First-principles data

r2SCAN meta-GGA run on TiHf2Si3 (P-3m1, No. 164) finished: bulk modulus = 119 GPa
DFT-LDA run on La3Sr (Pm-3m, No. 221) finished: bulk modulus = 26 GPa
DFT (PBEsol) run on HfSiC2 (P3m1), -0.8% biaxial strain in the (0001) plane finished: bulk modulus = 176 GPa
PET-OMAD-S (machine-learned potential) run on thallium bismuth disulfide (R-3m, No. 166), pressurized to 6 GPa finished: bulk modulus = 73 GPa [observed: TlBiS2 (R-3m) at ambient pressure: bulk modulus = 37.6 GPa]
DFT (PBEsol) run on NbRuSi (F-43m) finished: bulk modulus = 199 GPa
rigid-ion Morse (force field) run on titanium orthosilicate (I-4m2, No. 119) finished: bulk modulus = 108 GPa
DFT (PBEsol) run on ordered HgSe0.25S0.75 (P-43m, No. 215) finished: bulk modulus = 58 GPa
DFT (PBEsol) run on osarsite (OsAsS) finished: bulk modulus = 191 GPa
PET-OMAD-S (machine-learned potential) run on Al5W (P6322, No. 182) finished: bulk modulus = 141 GPa
PET-OMAD-S (machine-learned potential) run on cubic gallium monoarsenide, pressurized to 6 GPa finished: bulk modulus = 92 GPa [observed: GaAs (zincblende, F-43m) at ambient pressure: bulk modulus = 78.4 GPa]
DFT (PBEsol) run on Al3GaAs4 (P-43m) finished: bulk modulus = 71 GPa
DFT-LDA run on rock-salt CaSe (Fm-3m) finished: bulk modulus = 57 GPa [observed: bulk modulus = 51 GPa (equation of state)]